Simulation summary

intermetallic V<sub>11</sub>Pt<sub>5</sub> (space group #115) | GGA-PBE | largest atomic magnetic moment: 0.19 μB | μ<sub>0M</sub>: 0.00 T | absolute DOS spin polarization at E<sub>F</sub>: 0.0 % | energetic preference for ferromagnetism over the lowest-lying alternative ordering: 0.0 meV per magnetic atom
Cu2GeO4 (space group P2/m) | r2SCAN meta-GGA | largest atomic magnetic moment: 0.62 μB | μ<sub>0M</sub>: 0.00 T | energetic preference for ferromagnetism over the lowest-lying alternative ordering: -21 meV per magnetic atom [observed: Cu2GeO4 (I41/amd): ordered moment 0.89 μB (for Cu, 2 K, neutron powder diffraction)]
Ni<sub>2</sub>O<sub>3</sub> (nickel oxide) (space group #12) | r2SCAN+U | largest atomic magnetic moment: 1.56 μB | μ<sub>0M</sub>: 0.75 T | absolute DOS spin polarization at E<sub>F</sub>: 100 % | energetic preference for ferromagnetism over the lowest-lying alternative ordering: 7.4 meV per magnetic atom
VNa<sub>2</sub>Br<sub>2</sub>Cl<sub>2</sub> (space group #65) | r2SCAN+U | largest atomic magnetic moment: 2.53 μB | μ<sub>0M</sub>: 0.00 T | energetic preference for ferromagnetism over the lowest-lying alternative ordering: -3 meV per magnetic atom